First-principles data

Compound	Space group	Case	Method	Remark	Computed smallest valence-to-conduction band gap at the same k-point [eV]	experiment
LiBiV₄O₁₂	P-1, No. 2	at 10 GPa	PBE0	-	3.035	-
Si	C2/m	-	r2SCANh	-	1.146	Si (phase not stated): smallest direct gap 3.4 eV (4 K)
Ti₄CoIr₃Sb₄	P-43m, No. 215	-	LDA	-	0.866	-
Hf₂TiS₆	-	atomically thin sheet, +0.75% biaxial strain in its plane	GGA-PBE	-	0.692	-
InGa3Se3S	P3m1	-	r2SCAN+D3(BJ)	-	1.150	-
SrAgAs	P6₃/mmc, No. 194	-	r²SCAN	doubtful: the gap is so narrow that the bands may be crossed or inverted	0.101	-
K2PbSnBr6	P4/mmm	at 0.5 GPa	B3LYP	-	1.763	-
Mg₂SnSiO₆	R3, No. 146	-	HSE03	-	5.163	-
ZrTiO₄	P2₁2₁2, No. 18	-	HSE03	-	3.963	ZrTiO4 (alloy, Pbcn): band gap 3.65 eV (diffuse reflectance at room temperature)
SnGe₂SeTe₂	P3m1, No. 156	+5.4% shear strain between [0001] and [1-100]	HSE06@PBE	-	0.426	-
wurtzite-derived MgGeN₂	-	+2% uniaxial strain along [010]	HSE06@PBE	-	3.994	MgGeN2 (Pna21): band gap 4.28 eV (film, optical transmittance)
4H-ZnS	-	-2.25% biaxial strain in the (0001) plane, other dimensions held	GGA-PBEsol	-	2.251	unstrained ZnS (4H, P63mc): band gap 3.85 eV